Calculated properties

## KNa2AuSe2 (Pnnm)
HSE06 results
E_f: -1.0 eV per atom

## CsGeFBr2 (P21/m)
LDA results
E_f: -1.9 eV per atom

## SrScRu2Ge2 (P4mm)
r2SCAN results
E_f: -0.6 eV per atom

## La2Co4Bi3As (Amm2)
r2SCAN results
E_f: -0.3 eV per atom

## MgCdTe2 (Cm)
rSCAN results
remark: doubtful: it includes the strain energy of another functional's geometry
E_f: -0.8 eV per atom

## FeAs2 (Pnnm)
PBEsol results
E_f: -0.4 eV per atom
experimental value: formation enthalpy = -86 kJ/mol, or -0.2971 eV/atom (powder, high-temperature calorimetry by Stolyarova)

## In2Au4SbBi (Fmmm)
r2SCAN results
remark: doubtful: it includes the strain energy of another functional's geometry
E_f: -0.1 eV per atom

## Ba4As (Pm-3m)
LDA results
E_f: -0.4 eV per atom

## Ba3GeS5 (P-43m)
PBEsol results
E_f: -1.6 eV per atom

## PdSb2 (Pnnm)
vdW-DF3-opt2 results
E_f: -0.3 eV per atom

## LiInMn2Sn2 (Imma)
rev-vdW-DF2 results
remark: doubtful: it includes the strain energy of another functional's geometry
E_f: 0.1 eV per atom

## MoAgCu2 (Pmm2)
mBEEF results
E_f: 0.4 eV per atom